Computed values

| formula | space group | system | experiment | theory | remark | result |
|---|---|---|---|---|---|---|
| tetragonal YZr4N4 | I4/m, #87 | (001)-oriented surface, slab thickness = 9.1 Å | - | r2SCAN | - | surface energy 1.56 J/m2 |
| tetragonal Heusler FeRh2Sn | - | (100)-oriented surface, slab thickness = 6.1 Å | - | SOGGA | - | WF 4.50 eV |
| orthorhombic NiAl3 | Pnma, #62 | substitutional As on the Al site (3-fold site), site fraction 1/24 | - | optB88-vdW | - | mean density of states in a window of roughly ±0.4 eV centred on EF 0.289 states/eV per atom |
| Cs5H4Br | C2/m | - | - | HSE06 | - | calculated largest gap near EF 3.871 eV; calculated energy of the lowest unoccupied state relative to the highest occupied state 3.871 eV |
| Ti5VRh6 | Immm | - | - | BEEF-vdW | doubtful: it includes the strain energy of another functional's geometry | formation enthalpy -0.69 eV atom⁻¹ |
| monoclinic Ti2Ag | P2/m, #10 | - | - | PBEsol | doubtful | net magnetic moment μ 0.21 Bohr magnetons per atom |
| ZnTe | F-43m | Sn substituting for Te, 1 in 16 | - | PBEsol | doubtful | net spin magnetization integrated over the cell 0.226 Bohr magnetons; largest single-site spin moment (m_max) 0.029 Bohr magnetons |
| monoclinic ordered Mg0.25Zn0.75S0.75Te0.25 | Pm, #6 | - | - | PET-OMat-S (machine-learned potential) | - | formation enthalpy -0.85 eV atom⁻¹ |
| rhombohedral BaOsF6 | R-3, #148 | (11-20)-oriented surface, slab thickness = 3.7 Å | - | HSE06 | - | net magnetic moment μ 0.25 Bohr magnetons per atom |
| monoclinic Mo2AsS2 | P21/m, #11 | (010)-oriented surface, slab thickness = 9.5 Å | - | PET-OMAD-S (machine-learned potential) | - | surface energy 1.37 J/m2 |
| angelellite (Fe4As2O11) | - | neutral vacant O site (site 2 of 6), 34-atom host supercell | - | BEEF-vdW | not the ground state | net spin magnetization integrated over the cell 36 Bohr magnetons; largest single-site spin moment (m_max) 3.989 Bohr magnetons |
| cinnabar (HgS) | P3221, #154 | substitutional Sn on the S site, site fraction 1/12 | undoped HgS (red HgS, P3121): band gap 2.1 eV | r2SCAN+D3(BJ) | - | calculated largest gap near EF 0.549 eV; calculated energy of the lowest unoccupied state relative to the highest occupied state 0.549 eV |
| triclinic BaSi7P10 | P1, #1 | substitutional Se on the P site (site 4 of 10), x_Se = 5% | - | r2SCAN | - | lattice parameter a 6.201 Å; unit-cell parameter b 8.130 Å; c lattice constant 8.215 Å; average bond length at the dopant site (3 nearest neighbors) 2.393 Å; ΔV/V (per-atom volumes) -0.036 % |
| orthorhombic Ti3MoCo2Ge3 | Amm2, #38 | - | - | r2SCAN+rVV10 | - | formation enthalpy -0.56 eV atom⁻¹ |
| BaYB12 | P4/mmm | Ga substituting for B (site 1 of 3), 1 in 24 | - | r2SCAN | - | ΔE_sub 2.54 eV |
| tetragonal Ti2Ir5Rh | I4/mmm, #139 | - | - | WC | - | mean density of states in a window of roughly ±0.4 eV centred on EF 0.774 states/eV per atom |
| tetragonal CaSc4Zn5 | P4/mmm, #123 | (110)-oriented surface, slab thickness = 9.5 Å | - | PBEsol | - | WF 3.68 eV |
| monoclinic FeTa2O6 | C2/m, #12 | - | FeTa2O6 (P42/mnm): volume 11.58 Å³/atom (diffraction) | r2SCAN | - | atomic volume 12.4 Å3/atom |
| hexagonal TaRu3 | P63/mmc, #194 | - | - | PBEsol | - | formation enthalpy -0.16 eV atom⁻¹ |
| monoclinic Ti4AlSb | C2/m, #12 | (110)-oriented surface, slab thickness = 13.6 Å | - | PBEsol | - | surface energy 2.14 J/m2 |
| SrPt2ZnGe | I-4m2 | (100) surface, 4.3 Å film | - | PET-OMAD-S (machine-learned potential) | - | surface energy 1.01 J/m2 |
| Au3Cu | I4/mmm | (100) surface, 5.9 Å film | - | HSE06 | - | WF 4.81 eV |
| cubic W3Ru | Pm-3n, #223 | substitutional Zr on the W site, site fraction 1/24 | - | MS0 | - | mean density of states in a window of roughly ±0.4 eV centred on EF 0.918 states/eV per atom |
| tetragonal Mg4La5Al | P4/mmm, #123 | - | - | BEEF-vdW | doubtful: it includes the strain energy of another functional's geometry | formation enthalpy -0.17 eV atom⁻¹ |